Q: What does DFT (PBEsol) give for a neutral aluminum vacancy (site 4 of 5) in Al5InAs5Sb [Cm] (supercell of 36 atoms) (remark: doubtful)?
A: The total magnetic moment per cell is 0.154 μB and the highest spin magnetic moment among all atomic sites is 0.027 μB.

Task: estimate the r2SCAN+rVV10 result for AlCo3Nb2 [P63/mmc].
Answer: enthalpy of formation -0.20 eV/atom

Q: What does TASK give for substitutional tin on the silicon site in SiP [P-3m1] (1 in every 18 substituted)?
A: The calculated widest DOS gap near the Fermi level EF is 0.976 eV and the calculated HOMO-LUMO gap is 0.976 eV.
Experimentally, undoped SiP (Cmc21) has a band gap of 1.71 eV.

Task: estimate the SOGGA result for ordered LaPd3Sn0.5Ge0.5 [C2/m] (remark: doubtful: it relaxed to a cell whose proportions differ from the given one's by over 8%).
Answer: average volume per atom 19.1 Å³ per atom

Task: estimate the DFT (PBEsol) result for substitutional cadmium on the gallium site (9-fold site) in Ga4Au6Sr [P-6m2] (1 in every 12 substituted).
Answer: D(E) averaged from about 0.4 eV below to about 0.4 eV above EF 0.339 states/eV per atom

Q: What does DFT (r2SCAN) give for ZrAg2Rb2S2Se2 [C2]?
A: The a is 6.174 angstrom, the cell length b is 13.79 angstrom and the unit-cell parameter c is 6.157 angstrom.

Q: What does PBEsol+DMFT give for the (001) surface of MnCu2Zn6 [C2/m] (11.3 Å film) (remark: not the ground state)?
A: The long-time d-shell moment in the paramagnet (maximum over sites) is 3.002 μB and the largest instantaneous d-electron local moment is 3.217 μB.

Q: What does optPBE-vdW give for a (10-10)-oriented surface of Al3CuAu2Hf3 [P-62m] (d_slab = 17.5 Å)?
A: The D(E) averaged from about 0.2 eV below to about 0.2 eV above EF is 0.545 states/eV per atom.